Computed values

Task: estimate the r2SCAN+rVV10 result for cristobalite-type AlPO4 in I-4 (-1% (001) biaxial strain).
Answer: V/N 14.6 Å^3/atom
Measurements on unstrained AlPO4 (P3121) find a volume of 12.86 Å³/atom (diffraction).

Task: estimate the PET-OMAD-S (machine-learned potential) result for LaTiTaO6 in P-31c (-0.5% (0001) biaxial strain).
Answer: V/N 13.5 Å^3/atom

Q: What does PBEsol give for ordered GaP0.4As0.6 in I-4m2?
A: The V/N is 21.6 Å^3/atom.

Q: What does PBEsol give for ordered BaAuAgSn1.5Ge0.5 in C2?
A: The V/N is 24.9 Å^3/atom.

Task: estimate the LDA result for SiH3I in Pmn21 (under 1.5 GPa pressure).
Answer: V/N 14.9 Å^3/atom
Experimentally, SiH3I (P21/c) at ambient pressure has a volume of 19.59 Å³/atom (diffraction).

Task: estimate the PBEsol result for RbNbS3 in Cmc21.
Answer: V/N 25.4 Å^3/atom

Task: estimate the LDA result for B2NP in P-4m2.
Answer: V/N 8.4 Å^3/atom

Task: estimate the revTPSS result for HfMoP in P-62m.
Answer: V/N 15.4 Å^3/atom

Task: estimate the SevenNet-l3i5 (machine-learned potential) result for NbMoRu in P4/nmm.
Answer: V/N 16.2 Å^3/atom

Q: What does r2SCAN give for K2Ba2BiSb in P-4m2 (superlattice, 1/1 stacking)?
A: The V/N is 47.8 Å^3/atom.

Task: estimate the AM05 result for Ta2GaC MAX phase (-1.2% (0001) biaxial strain).
Answer: V/N 13.8 Å^3/atom

Task: estimate the PBEsol result for B2 MnPd (+2% (110) biaxial strain) (remark: not the ground state).
Answer: V/N 14.8 Å^3/atom
In the lab, unstrained MnPd (Pm-3m) shows a volume of 15.63 Å³/atom (diffraction).

Q: What does PBEsol give for Sc2ZnAl3 in P63/mmc?
A: The V/N is 17.3 Å^3/atom.

Q: What does WC give for BaTeSe2 in P4mm (+1% (001) biaxial strain)?
A: The V/N is 31.3 Å^3/atom.

Q: What does PBEsol give for SrMgS4 in I222?
A: The V/N is 21.2 Å^3/atom.

Q: What does vdW-DF-cx give for Li5PS in P4/mmm (uniaxial [001] strain of -0.8%)?
A: The V/N is 14.2 Å^3/atom.

Q: What does LAK give for Sr2Ru4Si2AsP in Amm2?
A: The V/N is 18.9 Å^3/atom.

Q: What does LDA give for Ca2C in Fm-3m?
A: The V/N is 19.4 Å^3/atom.

Q: What does SevenNet-0 (machine-learned potential) give for ZrAs in R3m?
A: The V/N is 20.7 Å^3/atom.
In experiments on ZrAs (P63/mmc), the volume is 20.16 Å³/atom (diffraction).

Task: estimate the MACE-MPA-0 (machine-learned potential) result for GdScO2 in R-3m (under 4 GPa pressure).
Answer: V/N 17.2 Å^3/atom

Task: estimate the PET-MAD-S 1.6+D3(BJ) (machine-learned potential) result for CaFAt in P4/nmm.
Answer: V/N 25.9 Å^3/atom

Task: estimate the PET-OMat-S (machine-learned potential) result for Ir4Ga3Si in P4/mmm.
Answer: V/N 14.2 Å^3/atom

Q: What does PET-OMat-S+D3(BJ) (machine-learned potential) give for wolframite-type ScTaO4 (uniaxial [100] strain of +1%)?
A: The V/N is 11.8 Å^3/atom.

Q: What does LDA give for SnSe in P3m1 (+1.2% biaxial strain in the (0001) plane) (remark: doubtful: it relaxed to a cell whose proportions differ from the given one's by over 8%)?
A: The V/N is 28.5 Å^3/atom.
Measurements on unstrained SnSe (Fm-3m) find a volume of 27.27 Å³/atom (diffraction).

Q: What does r2SCAN+D3(BJ) give for TiMoS3Se in P3m1 (uniaxial [11-20] strain of +2.25%)?
A: The V/N is 19.3 Å^3/atom.

Q: What does PBEsol give for ordered Sc3ZnAl0.5In1.5 in I4mm?
A: The V/N is 19.9 Å^3/atom.

Q: What does LDA give for B19 TiAu martensite (-3% (100) biaxial strain)?
A: The V/N is 15.3 Å^3/atom.
In the lab, unstrained TiAu (Pm-3m) shows a volume of 17.23 Å³/atom (diffraction).

Q: What does rMS-RPBEl give for ordered LiIn0.5Ga0.5Se2 in I-42m?
A: The V/N is 25.6 Å^3/atom.

Task: estimate the PBEsol result for KTlAgTaSe4 in I222.
Answer: V/N 26.2 Å^3/atom

Q: What does r2SCAN give for Ag4PbSiS6 in Cm?
A: The V/N is 23.4 Å^3/atom.

Q: What does LDA give for ordered NaInSe0.5Te1.5 in C2?
A: The V/N is 33.6 Å^3/atom.

Q: What does r2SCAN give for Zr4PbGe in Imma?
A: The V/N is 22.0 Å^3/atom.